Calculated properties

## wurtzite GaP (P6_3mc), +0.5% uniaxial strain parallel to [1-100]
GW (G0W0@PBE) results
calculated lowest direct bandgap: 2.104 eV
experiment: GaP (wurtzite, P63mc): band gap = 2.13 eV (nanostructure, 4 K)

## TiSiO4 (F-43m), at 5 GPa
r2SCAN results
calculated lowest direct bandgap: 5.040 eV

## Pb3SSeTe (P3m1)
LDA+SOC results
calculated lowest direct bandgap: 0.171 eV

## MgZnO2 (R-3m), +1.5% biaxial strain in the (0001) plane
PBE0@PBE results
calculated lowest direct bandgap: 4.978 eV
experiment: MgZnO2 (alloy, P63mc): band gap = 4.5 eV (film)